We ran HSE06 hybrid DFT on SnGeSeTe (R3m) and found that its calculated E_gap is 0.65 eV. We ran vdW-DF-cx on the (11-20) face of IrCu (R-3m, rhombohedral) (d_slab = 8.0 Å) and found that its work function Φ is 4.59 eV. When a sheet of NbWS4 (C2/m) (1 layer) is calculated with PET-OMat-S (machine-learned potential) (remark: doubtful: it includes the strain energy of another functional's geometry), the formation energy from the elements is -0.94 eV per atom. We ran AM05 on a neutral Ga-on-Sc antisite (site 1 of 2) in Sc2InGaO6 (R3) (40-atom cell, from the pure elements) (remark: doubtful: it includes the strain energy of another functional's geometry) and found that its ΔEf is 4.21 eV. We ran PET-OMAD-S (machine-learned potential) on SnSiGe (Cm, monoclinic) and found that its formation energy from the elements is 0.07 eV per atom. We ran r2SCAN meta-GGA on tin on the gallium site (site 2 of 4) in Ga4Al2As5N (Pm, monoclinic) (on 1 of 8 sublattice sites) and found that its ΔE_sub is 1.33 eV. When a neutral tellurium vacancy in ordered Sn0.5Ge0.5S0.5Te0.5 (R3m, rhombohedral) (28-atom supercell) is calculated with r2SCAN meta-GGA, the calculated occupied-unoccupied gap is 0.000 eV. We ran LDA+U on pyrochroite H2MnO2 (P-3m1) (remark: not the ground state) and found that its magnetic moment per atom is 1.00 Bohr magnetons per atom. We ran DFT-LDA on lead on the aluminum site in CuAu-ordered In0.5Al0.5As ((001)-oriented, in-plane biaxial strain of +3%, 1 of 8 sites doped) (remark: doubtful: it includes the strain energy of another functional's geometry) and found that its ΔE_sub is 1.45 eV. We ran r2SCAN meta-GGA on lanthanum on the barium site in Ba3P (P-31m, trigonal) (on 1 of 18 sublattice sites) and found that its a-axis length is 8.125 angstrom, its unit-cell edge length c is 8.041 angstrom, its average of the 2 shortest interatomic distances from the doping site is 2.786 angstrom and its ΔV_atom/V_atom is -2.346 %. We ran SCAN on a neutral potassium vacancy (9-fold site) in tripotassium phosphide (K3P) (P63/mmc, hexagonal) (K-rich environment, 24 atoms per supercell) (remark: doubtful: it includes the strain energy of another functional's geometry) and found that its ΔEf is 1.05 eV. When Sc2Ni2Sn (P4/mbm, tetragonal) is calculated with DFT (PBEsol), the mean atomic volume is 16.5 Å³/atom. Experimentally, it has a volume of 17.00 Å³/atom (diffraction). When indium on the silicon site in CoNiSi4 (P4/mmm, tetragonal) ((001)-oriented, in-plane biaxial strain of -1%, 1 of 16 sites doped) is calculated with DFT (PBEsol), the a-axis length is 3.733 angstrom, the unit-cell edge length c is 5.535 angstrom, the average of the 4 shortest interatomic distances from the doping site is 2.433 angstrom and the ΔV_atom/V_atom is 2.527 %. When In2GaAsP2 (Cc, monoclinic) is calculated with PET-OMAD-S (machine-learned potential), the G_Hill is 31.62 GPa, the modulus of elasticity (Hill average) is 81.58 GPa, the maximum zone-centre vibrational frequency of the computational cell is 347.9 cm-1, the energy of mixing ΔE_mix (reference states: Ga3AsP2 and In3AsP2, both in space group Cmc21) is 2.684 meV per atom, the Voigt-Reuss-Hill Poisson ratio ν_VRH is 0.290 and the Vickers hardness (empirical model) is 4.775 GPa. We ran DFT (PBEsol) on Be6Te5S (Cm, monoclinic) and found that its formation energy from the elements is -0.44 eV per atom. We ran r2SCAN meta-GGA on Cl substituting for S in a sheet of MoS2 (12.5% Cl) (remark: doubtful: the moment doesn't fit the electron count, so bands are partly filled on this k-mesh) and found that its calculated widest DOS gap near the Fermi level EF is 1.119 eV and its calculated occupied-unoccupied gap is 0.000 eV. When an atomically thin sheet of CdI2-type stannic selenide (2-layer-thick film) is calculated with PBE+D3(BJ), the cleaving energy is 0.37 J/m^2. We ran PBE+D4 on tellurium on the phosphorus site (site 2 of 3) in ordered AlP0.75As0.25 (R3m, rhombohedral) (on 1 of 12 sublattice sites) (remark: doubtful: the moment doesn't fit the electron count, so bands are partly filled on this k-mesh) and found that its calculated widest DOS gap near the Fermi level EF is 0.828 eV and its calculated occupied-unoccupied gap is 0.000 eV. We ran DFT (PBEsol) on tungsten on the niobium site in A15 triniobium aluminide (Pm-3n, cubic) (on 1 of 24 sublattice sites) and found that its ΔE_sub is 0.24 eV. We ran DFT (PBEsol) on the (10-10) face of MgLiP (P-62m, hexagonal) (d_slab = 11.3 Å) and found that its calculated E_gap is 0.55 eV. Measurements on bulk MgLiP (F-43m) find a band gap of 2.43 eV (optical). We ran PET-MAD-S 1.6 (machine-learned potential) on NbS2 (I41/amd) and found that its mean atomic volume is 18.9 Å³/atom. When an atomically thin sheet of PbBi2Te4 (R3m, rhombohedral) (2-layer-thick film) is calculated with rev-vdW-DF2, the average nearest-neighbor distance is 3.098 angstrom, the geometric thickness (center to center of the outermost atoms) is 25.85 angstrom and the average layer spacing d_avg is 14.26 angstrom. When a neutral Hf vacancy (site 1 of 3) in Hf3ZrSe8 (P2/m) (24-atom cell) is calculated with PBE+D3(BJ), the average outward breathing displacement of the defect's nearest neighbours is -0.058 angstrom and the largest displacement magnitude among host-lattice atoms is 0.115 angstrom. When Ga substituting for Si in Cr3Si (Pm-3n) (1 in 8) is calculated with DFT (PBE), the N(E) within ~0.4 eV of EF is 0.710 states/eV per atom.